tetragonal TaFeBa₂O₆ (P4/mmm) (ε_biax = -1% in the (001) plane) was studied in DFT-PBE (remark: not the ground state), where its mean density of states in a window of roughly ±0.2 eV centred on EF equals 0.228 states/eV per atom, its spin polarization ratio near the Fermi energy equals -58.06 %, its maximum local spin moment equals 3.486 μB, its strain energy equals 2.849 meV atom⁻¹ and its ⟨σ∥⟩ (tension positive) equals -2.927 GPa. Cd2GeSiN4 (P21) was studied in PET-OMAD-S (machine-learned potential), where its compression modulus equals 166 GPa. orthorhombic CuNiRu (Fmm2) was studied in DFT (r2SCAN), where its mean density of states in a window of roughly ±0.2 eV centred on EF equals 1.358 states/eV per atom and its average Fermi velocity equals 2.747 10⁵ m/s. Within PBE+U, monoclinic Zn₂Eu₂P₃ (C2/m) is found to have a V/N of 21.6 Å^3/atom. In the lab, Zn2Eu2P3 (C2/m) shows a volume of 21.38 Å³/atom (200 K, diffraction). Within DFT-PBEsol, hexagonal GaScIn₂O₆ (P6̄m2) (remark: doubtful) is found to have a hole effective mass (harmonic mean over directions) of 1.673 m_e. rhombohedral ordered Mg₀.₅Zn₀.₅GeO₃ (R3) was studied in rigid-ion Morse (force field), where its elastic stiffness c44 equals 59.97 GPa, its isotropic Poisson ratio (VRH) equals 0.295, its longitudinal acoustic velocity (polycrystalline average) equals 7.432 km s⁻¹, its transverse acoustic velocity vT in polycrystalline form equals 4.004 km s⁻¹ and its Debye temperature from elastic constants equals 621.4 K. Within DFT-PBE, Ba2BiTaO6 (R-3) (+2.4% biaxial strain in the (10-10) plane) (remark: doubtful: the cells may differ in a second way, such as a distortion that only some of them made, so their differences needn't come from the stated change) is found to have a V/N of 16.5 Å^3/atom. Within PET-OMat-S (machine-learned potential), tetragonal Al₆CoRhRu₄ (P4mm) ((001) biaxial strain, ε∥ = +2.25%, ε⊥ = 0) is found to have a strain energy of 17.14 meV atom⁻¹ and a ⟨σ∥⟩ (tension positive) of 8.753 GPa. Within DFT-PBE, matlockite (PbFCl) (at p = 2 GPa) is found to have an electron band mass of 0.41 m_e. Within LAK, orthorhombic ordered Hf₀.₇₅Ti₀.₂₅O₂ (Pmm2) (remark: doubtful: it includes the strain energy of another functional's geometry) is found to have a formation energy of -3.76 eV per atom. tetragonal ordered LiTa₀.₅Nb₀.₅O₃ (P4/m) was studied in HSE06@PBE, where its calculated energy gap equals 3.92 eV. Bi2Te2S (R3m) was studied in MACE-MPA-0+D3(BJ) (machine-learned potential), where its formation energy equals -0.30 eV per atom. hexagonal Zr₅HfN₆ (P6̄m2) was studied in DFT-PBEsol, where its lattice parameter a equals 3.153 Å, its lattice constant c equals 16.28 Å, its ρ_calc equals 8.515 g/cm³ and its mean nearest-neighbour (NN) spacing equals 2.268 Å. orthorhombic Nb₂ZrPb₃O₉ (Cmmm) (ε_biax = +1.6% in the (001) plane) was studied in DFT-PBEsol, where its mean density of states in a window of roughly ±0.4 eV centred on EF equals 0.324 states/eV per atom, its strain energy equals 7.916 meV atom⁻¹ and its ⟨σ∥⟩ (tension positive) equals 5.567 GPa. Within DFT-PBE, MgCdSn2O6 (R3) (at 8 GPa) is found to have a min. optical phonon freq. at Γ (imag. as negative) of 119.2 cm⁻¹, a mean high-frequency relative permittivity of 4.293 and a long-wavelength refractive index n∞ averaged over polarisation directions of 2.072. tetragonal Pb₂CuZr (P4/nmm) (ε_biax = +3.6% in the (001) plane) was studied in MACE-MPA-0 (machine-learned potential), where its strain energy equals 16.74 meV atom⁻¹ and its ⟨σ∥⟩ (tension positive) equals 3.142 GPa. Within SevenNet-0 (machine-learned potential), ErVC2 (R-3m) is found to have an elastic stiffness c44 of 82.39 GPa, an isotropic Poisson ratio (VRH) of 0.309, a longitudinal acoustic velocity (polycrystalline average) of 5.993 km s⁻¹, a transverse acoustic velocity vT in polycrystalline form of 3.148 km s⁻¹ and a Debye temperature from elastic constants of 460.6 K. Within DFT-PBE, a two-dimensional crystal of MoO₂ is found to have a VBM depth below vacuum of 6.84 eV. Within DFT-PBEsol, anti-CdCl2-type Cs₂O (R3̄m) (ε_biax = -1.5% in the (0001) plane) is found to have an electron band mass of 0.35 m_e. Within PET-OMAD-S (machine-learned potential), rhombohedral ordered Mg₀.₅Cd₀.₅S₀.₅Se₀.₅ (R3m) is found to have a compression modulus of 71 GPa. Within DFT (r2SCAN), a sheet of Mo2ReS3Se3 (-0.75% biaxial strain in its plane) (remark: doubtful) is found to have a work function Φ of 4.12 eV. orthorhombic ordered Hg₀.₂₅Mg₀.₇₅S₀.₅Se₀.₅ (Pmm2) was studied in r2SCAN+D3(BJ), where its calculated energy gap equals 1.84 eV. orthorhombic ordered Zn₀.₅Hg₀.₅S₀.₇₅Se₀.₂₅ (Pmm2) (-1.6% [100] uniaxial strain) was studied in Stillinger-Weber (force field), where its V/N equals 23.0 Å^3/atom. Within PET-OMAD-S (machine-learned potential), CuAu-ordered GaAlN2 (P-4m2) is found to have a V/N of 10.9 Å^3/atom. Within DFT-PBE, rhombohedral Sn₄Ir₃Pt (R3) (remark: doubtful: it includes the strain energy of another functional's geometry) is found to have a formation energy of -0.10 eV per atom. Within DFT-PBEsol, rhombohedral BiLiO₃ (R3̄c) (remark: doubtful) is found to have a mean high-frequency relative permittivity of 6.870. Within DFT (r2SCAN), orthorhombic ZrGeSi₂O₈ (Imm2) is found to have a calculated energy gap of 3.43 eV. orthorhombic Al₃AsSb₂ (Imm2) was studied in RPBE, where its compression modulus equals 51 GPa. trigonal NbSiC₂ (P3m1) was studied in DFT-PBEsol, where its mean density of states in a window of roughly ±0.2 eV centred on EF equals 0.245 states/eV per atom. cubic LaB₆ (Pm3̄m) (-1.5% [001] uniaxial strain) was studied in SCAN, where its V/N equals 10.0 Å^3/atom. In experiments on unstrained LaB6 (Pm-3m), the volume is 10.26 Å³/atom (diffraction). Within DFT-PBEsol, tetragonal ordered PbZr₀.₅Ti₀.₅O₃ (P4mm) (+0.5% [110] uniaxial strain) is found to have a V/N of 13.5 Å^3/atom. monoclinic Bi₂CSe (Cm) was studied in AM05, where its mean density of states in a window of roughly ±0.2 eV centred on EF equals 0.116 states/eV per atom.